{"compound": "Ti3Sm2Na2O10", "space_group": "I4/mmm", "method": "HSE06 hybrid DFT", "remark": "4f levels left out", "calculated min. direct gap [eV]": 4.05, "calculated band gap in the presence of spin-orbit coupling [eV]": 3.68}
{"compound": "WBi2O6", "space_group": "C2/m", "method": "HSE06 hybrid DFT", "calculated min. direct gap [eV]": 3.33}
{"compound": "ordered Mg0.8Cd0.2Te", "space_group": "I-4", "method": "HSE06 hybrid DFT", "calculated min. direct gap [eV]": 2.90, "calculated band gap in the presence of spin-orbit coupling [eV]": 2.61}
{"compound": "MnLi2N2", "space_group": "Ibam", "method": "HSE06 hybrid DFT", "calculated min. direct gap [eV]": 2.14}
{"compound": "PtCa2O4", "space_group": "Cmmm", "method": "HSE06 hybrid DFT", "calculated min. direct gap [eV]": 3.43, "calculated band gap in the presence of spin-orbit coupling [eV]": 3.15}
{"compound": "As2TeSe2", "space_group": "C2/m", "method": "HSE06 hybrid DFT", "calculated min. direct gap [eV]": 1.13}
{"compound": "BeNaSb", "space_group": "P6_3/mmc", "lab value": "density = 3.71 g/cm³ (Ni2In type, directly measured density)", "method": "r²SCANh", "calculated min. direct gap [eV]": 2.36, "calculated band gap in the presence of spin-orbit coupling [eV]": 1.43, "D_calc [g/cm³]": 3.69, "E_hull (compound itself excluded from the hull) [meV atom⁻¹]": -8}
{"compound": "Cs2Ge2S5", "space_group": "C2/c", "method": "HSE06 hybrid DFT", "calculated min. direct gap [eV]": 3.69, "calculated band gap in the presence of spin-orbit coupling [eV]": 3.67}
{"compound": "cubic AlAs", "lab value": "smallest direct gap = 2.95 eV (zincblende, 300 K)", "method": "HSE06 hybrid DFT", "calculated min. direct gap [eV]": 2.93}
{"compound": "WGd6O12", "space_group": "R-3", "method": "HSE06 hybrid DFT", "calculated min. direct gap [eV]": 4.42}
{"compound": "CdCu2GeTe2Se2", "space_group": "C2", "method": "HSE06 hybrid DFT", "calculated min. direct gap [eV]": 0.79, "calculated band gap in the presence of spin-orbit coupling [eV]": 0.66}
{"compound": "MgAg2SiS4", "space_group": "I-42m", "method": "HSE06 hybrid DFT", "calculated min. direct gap [eV]": 2.73, "calculated band gap in the presence of spin-orbit coupling [eV]": 2.63}
{"compound": "In2GeSe4", "space_group": "C2/m", "method": "HSE06 hybrid DFT", "calculated min. direct gap [eV]": 0.93, "calculated band gap in the presence of spin-orbit coupling [eV]": 0.55}
{"compound": "SnO", "space_group": "Cmce", "lab value": "SnO (P4/nmm): smallest direct gap = 2.27 eV, band gap = 0.7 eV (indirect, approximate)", "method": "HSE06 hybrid DFT", "calculated min. direct gap [eV]": 2.40, "calculated band gap in the presence of spin-orbit coupling [eV]": 2.03}
{"compound": "Mg3HgTe4", "space_group": "P-43m", "method": "HSE06 hybrid DFT", "calculated min. direct gap [eV]": 1.95, "calculated band gap in the presence of spin-orbit coupling [eV]": 1.66}
{"compound": "HfGeTe4", "space_group": "Cmc2_1", "method": "HSE06 hybrid DFT", "calculated min. direct gap [eV]": 0.76}
{"compound": "PtSiSb", "space_group": "Pbca", "method": "r2SCAN meta-GGA", "calculated min. direct gap [eV]": 0.39}
{"compound": "tetragonal TaNaO3", "lab value": "TaNaO3 (orthorhombic perovskite, Pnma): band gap = 4.0 eV", "method": "HSE06 hybrid DFT", "calculated min. direct gap [eV]": 4.21, "calculated band gap in the presence of spin-orbit coupling [eV]": 3.66}
{"compound": "ordered Ba0.5Ca0.5Te2", "space_group": "P4/nbm", "method": "HSE06 hybrid DFT", "calculated min. direct gap [eV]": 1.55, "calculated band gap in the presence of spin-orbit coupling [eV]": 0.79}
{"compound": "brownmillerite In2Sr2O5", "method": "HSE06 hybrid DFT", "calculated min. direct gap [eV]": 2.32}
{"compound": "CsBSe3", "space_group": "P2_1/c", "method": "HSE06 hybrid DFT", "calculated min. direct gap [eV]": 2.76, "calculated band gap in the presence of spin-orbit coupling [eV]": 2.67}
{"compound": "AlInO3", "space_group": "P6_3/mmc", "method": "HSE06 hybrid DFT", "calculated min. direct gap [eV]": 4.44, "D_calc [g/cm³]": 5.83, "E_hull (compound itself excluded from the hull) [meV atom⁻¹]": 36}
{"compound": "beta-SiB3", "lab value": "band gap = 2.0 eV (diffuse reflectance)", "method": "HSE06 hybrid DFT", "calculated min. direct gap [eV]": 2.22}
{"compound": "Ca4Sb2Te", "space_group": "I-42d", "method": "HSE06 hybrid DFT", "calculated min. direct gap [eV]": 2.10, "calculated band gap in the presence of spin-orbit coupling [eV]": 1.68}